Calculated properties

Y5Bi4Te (Immm) was studied in r²SCAN+rVV10, where its N(E_F) with SOC equals 0.24 per eV per atom. Within r²SCAN+U, PtZnCuO₄ (Imma) is found to have a main component V_zz of the EFG tensor at Cu of -15.5 ×10²¹ V/m², a Cu quadrupolar asymmetry parameter η_Q of 0.03, an unsigned quadrupole coupling constant (QCC) of Cu of 82.4 MHz, a frequency of the uppermost Cu NQR line of 41.2 MHz, a main component V_zz of the EFG tensor at Zn of 0.74 ×10²¹ V/m² and a Zn quadrupolar asymmetry parameter η_Q of 0.89. Within r2SCAN meta-GGA, Ni₂CaSi₂ (I4/mmm) is found to have an unsigned quadrupole coupling constant (QCC) of Ni of 1.89 MHz, a frequency of the uppermost Ni NQR line of 0.944 MHz, a main component V_zz of the EFG tensor at Si of 2.31 ×10²¹ V/m² and a Si quadrupolar asymmetry parameter η_Q of 0.00. Sn₇In₄Ba₃ (C2/m) was studied in r2SCAN meta-GGA, where its number of electrons in occupied 5p states per Ba atom equals 6.0, its centre of gravity of the occupied Ba 5p states with respect to the Fermi energy equals -14.33 eV, its number of electrons in occupied 5s states per In atom equals 1.3, its centre of gravity of the occupied In 5s states with respect to the Fermi energy equals -5.54 eV, its number of electrons in occupied 5p states per In atom equals 2.1 and its centre of gravity of the occupied In 5p states with respect to the Fermi energy equals -3.43 eV. Within r2SCAN meta-GGA, TaRuAs (P-6m2) is found to have an ε′(633 nm) of 18 and a dielectric loss factor ε″ at 633 nm wavelength of 18. In experiments on FeNaK3Cl6 (R-3c), the volume is 25.49 Å³/atom (10 K, diffraction). Within r²SCAN+U+rVV10, FeNaK₃Cl₆ (C2/m) is found to have a volume per atom of 28.1 Å^3/atom. Within r2SCAN meta-GGA, AlGaPdBa (R3m) is found to have a hyperbolic spectral bandwidth Δ(ħω) of 0.00 eV and a mean imaginary part of the interband dielectric function from 800 to 2500 nm of 23. MnNb3S6 (P6322) was studied in r2SCAN meta-GGA, where its mean Bader charge on manganese atoms equals 1.28 e, its mean Bader charge on niobium atoms equals 1.59 e and its mean Bader charge on sulfur atoms equals -1.01 e. Within r²SCAN+rVV10 shifted to the HSE06 gap, PuCs₂As₂O₆ (C2/m) is found to have a refractive index along c* at a wavelength of 589 nm of 1.86, a refractive index along the b axis at 589 nm of 2.07 and a refractive index n_a at 589 nm of 2.09. Within r2SCAN meta-GGA, ordered LaMg₁.₅Zn₀.₅ (R-3m) is found to have a bulk resistivity times mean free path along the axis where the product is largest of 19.0 ×10⁻¹⁶ Ω m². Within r2SCAN meta-GGA, InMgLa (Imma) is found to have a reflectivity (450 nm) of 55 %, a reflectivity (550 nm) of 63 %, a reflectivity (633 nm) of 65 % and a reflectivity (650 nm) of 65 %. Within r2SCAN meta-GGA, rubidium tellurate (C2/m) is found to have a volume per atom of 20.9 Å^3/atom. GaIr₂Ti₂Li₂Si (P-4m2) was studied in r2SCAN meta-GGA, where its average Bader volume per Li atom equals 3.0 Å³, its average Bader volume per Ti atom equals 10.3 Å³, its average Bader volume per Ir atom equals 25.5 Å³, its average Bader volume per Ga atom equals 15.6 Å³ and its average Bader volume per Si atom equals 15.5 Å³. Bi₂MgCaK₂ (P-4m2) was studied in r²SCAN+rVV10, where its unsigned quadrupole coupling constant (QCC) of Ca equals 0.383 MHz, its frequency of the uppermost Ca NQR line equals 0.082 MHz, its main component V_zz of the EFG tensor at Mg equals 0.64 ×10²¹ V/m², its Mg quadrupolar asymmetry parameter η_Q equals 0.00, its unsigned quadrupole coupling constant (QCC) of Mg equals 3.07 MHz and its frequency of the uppermost Mg NQR line equals 0.922 MHz. Within r2SCAN meta-GGA, Sn₄Zn₄Ca₃ (Immm) is found to have a calculated energy gap including spin-orbit interaction of 0.00 eV. GaAg₂Se₃ (Cc) was studied in r²SCAN+rVV10, where its compression modulus equals 60 GPa. Within r2SCAN meta-GGA, Ir₄La₃Si₄ (Immm) is found to have a wavelength at the reflectance minimum of 510 nm and a reflectivity at the dip wavelength of 42 %. Within r2SCAN meta-GGA, LaNiIrGa2 (P4/nmm) (remark: metallic, and in good metals electrons carry most of the heat) is found to have a K/G of 2.66, a longitudinal sound velocity of 4.33 km s⁻¹, a speed of sound (transverse waves) of 2.17 km s⁻¹, a Debye sound velocity v_D of 2.43 km s⁻¹, a Θ_D of 276 K and a minimal lattice thermal conductivity (k_min) of 0.70 W/(m·K). Li5Mn6O12 (P1) was studied in r²SCAN+U, where its heat of formation equals -2.12 eV atom⁻¹. Ca3Ni4Ge4 (I-43m) was studied in r2SCAN meta-GGA, where its compression modulus equals 96 GPa. lead(IV) sulfide (Pnnm) was studied in r²SCAN+rVV10, where its E_hull equals 109 meV/atom, its energy of cohesion equals 3.42 eV atom⁻¹, its density equals 5.46 g/cm³ and its formation energy per atom including spin-orbit coupling equals -0.263 eV atom⁻¹. Within r2SCAN meta-GGA, VCoRhPt (Pmmm) is found to have a heat of formation of -0.40 eV atom⁻¹. Within r2SCAN meta-GGA, Ag₄La₃Sr (P4/mmm) (remark: metallic, and in good metals electrons carry most of the heat) is found to have a K/G of 2.58, a longitudinal sound velocity of 3.27 km s⁻¹, a speed of sound (transverse waves) of 1.65 km s⁻¹, a Debye sound velocity v_D of 1.85 km s⁻¹, a Θ_D of 182 K and a minimal lattice thermal conductivity (k_min) of 0.40 W/(m·K). SnAg₆Mg₈ (R-3) was studied in r2SCAN meta-GGA, where its N(E_F) with SOC equals 0.36 per eV per atom. Cs2CeIn2As4 (C2/m) was studied in HSE06 hybrid DFT, where its calculated minimum vertical gap between the valence and conduction bands equals 1.30 eV and its calculated energy gap including spin-orbit interaction equals 1.11 eV. U₂AcRb₃O₉ (P-3m1) was studied in r2SCAN meta-GGA, where its mean Bader charge on rubidium atoms equals 0.85 e, its mean Bader charge on actinium atoms equals 2.31 e, its mean Bader charge on uranium atoms equals 2.97 e and its mean Bader charge on oxygen atoms equals -1.20 e. spinel Rh₂MgO₄ (Fd-3m) was studied in r2SCAN meta-GGA, where its electron effective mass m* equals 0.67 m0. Within r²SCAN+rVV10 shifted to the HSE06 gap, C9H15NO (P21) is found to have a refractive index at 589 nm at 37° to the c axis of 1.58, a n(589 nm) at 45° from the a axis of 1.64 and a refractive index along the b axis at 589 nm of 1.64. Ba3GeS5 (Pnma) was studied in r²SCAN+rVV10, where its number of electrons in occupied 5p states per Ba atom equals 6.0, its normalized first moment of the occupied Ba 5p projected density of states about the VBM equals -12.21 eV, its number of electrons in occupied 4s states per Ge atom equals 1.1, its normalized first moment of the occupied Ge 4s projected density of states about the VBM equals -10.64 eV, its number of electrons in occupied 4p states per Ge atom equals 2.3 and its number of electrons in occupied 3p states per S atom equals 5.1. Within r2SCAN meta-GGA, Ba₃RuC₃N₃ (P6₃/m) is found to have an abs. cross section per particle volume (small sphere in water, 400–700 nm) of 9.5 μm²/μm³ and an abs. cross section per particle volume (small sphere in water, 700–1350 nm) of 4.1 μm²/μm³. Within r2SCAN meta-GGA, Fe3Al (P63/mmc) is found to have a density of electronic states at ε_F of 0.46 per eV per atom. Zn₂RuMg₈ (C2/m) was studied in r2SCAN meta-GGA, where its number of electrons in occupied 4d states per Ru atom equals 8.3, its centre of gravity of the occupied Ru 4d states with respect to the Fermi energy equals -1.48 eV, its number of electrons in occupied 3d states per Zn atom equals 10 and its centre of gravity of the occupied Zn 3d states with respect to the Fermi energy equals -7.55 eV.